compound, symmetry, case, method, remark, top optical phonon [cm-1], lab value
B2 MgLi, Pm-3m, at p = 3 GPa, GGA-PBE, without LO-TO splitting, 355, -
LiBSiS4, I-4, -, GGA-PBEsol, without LO-TO splitting, 662, -
Mg3PSb, P3m1, at p = 4 GPa, GGA-PBEsol, without LO-TO splitting, 325, -
Ga3P2As, P3m1, -, PET-OMat-S (machine-learned potential), without LO-TO splitting, 355, -
AlAg2Li, P4/mmm, "(001)-plane biaxial strain: +1.5%, cell clamped out of plane", BLYP, without LO-TO splitting, 301, -
AlGa3N4, P3m1, -, r²SCAN, without LO-TO splitting, 781, -
Ag2LiCl6, P321, -, SevenNet-0 (machine-learned potential), without LO-TO splitting, 328, -
rock-salt YbS, Fm-3m, -, DFT-LDA, without LO-TO splitting, 256, "zone-centre TO phonon = 203 cm⁻¹ (77 K, IR)"
Mg2STe, P3m1, -, PBE+D3(BJ), without LO-TO splitting, 354, -
NiI2, -, sheet, GGA-PBEsol, not the ground state; without LO-TO splitting, 174, -
AgYOS, P3m1, -, SevenNet-l3i5 (machine-learned potential), without LO-TO splitting, 433, -
TaWMo2, P2/m, -, PET-MAD-S 1.6 (machine-learned potential), without LO-TO splitting, 217, -
Mo2GaLiO8, P-1, "(010)-plane biaxial strain: -3.6%, cell clamped out of plane", GGA-PBEsol, without LO-TO splitting, 990, -
wurtzite AlN, P63mc, +3% biaxial strain in the (0001) plane, r2SCAN+D4, without LO-TO splitting, 725, "AlN (F-43m): highest zone-centre phonon = 646 cm⁻¹ (film, infrared spectroscopic ellipsometry)"
TlLuTe2, I4/mcm, -, GGA-PBEsol, without LO-TO splitting, 158, -
Ni2Pt3Co, C2/m, -, EAM (force field), without LO-TO splitting, 254, -
cubic Sn3Y, -, -, r²SCAN, without LO-TO splitting, 146, -
Al2GaInSb4, Pmm2, -, MACE-MPA-0+D3(BJ) (machine-learned potential), without LO-TO splitting, 297, -
BiIn2SbS4, C2/m, -, PET-OMat-S (machine-learned potential), without LO-TO splitting, 225, -
fully lithiated graphite (LiC6), -, ε_biax = +1.5% in the (0001) plane, PET-OMAD-S (machine-learned potential), without LO-TO splitting, 1315, unstrained LiC6 (P6/mmm): highest zone-centre phonon = 1595 cm⁻¹ (Raman)
Ge4SSe2Te, Pm, -, rev-vdW-DF2, without LO-TO splitting, 285, -
B1 AgBr, -, ε_biax = -1% in the (111) plane, r²SCAN, without LO-TO splitting, 88, "unstrained AgBr (Fm-3m): highest zone-centre phonon = 85 cm⁻¹ (25 K, far-infrared reflection)"
GaInY2O6, P-6m2, -, MACE-MPA-0 (machine-learned potential), without LO-TO splitting, 689, -
NiRb2Te2, Immm, "uniaxial [010] strain of +2%, laterally clamped", MACE-MPA-0 (machine-learned potential), without LO-TO splitting, 220, -